crystal; space group; case; theory; result; observed
NbMn₂Fe; P4/mmm, tetragonal; cell parameters taken from NbRu₂Fe; r²SCAN; calculated band gap 0.00 eV; -
C4H6N6O3; C2/c; -; rVV10; volume 9.5 Å^3/atom; volume 9.76 Å³/atom (100 K, diffraction)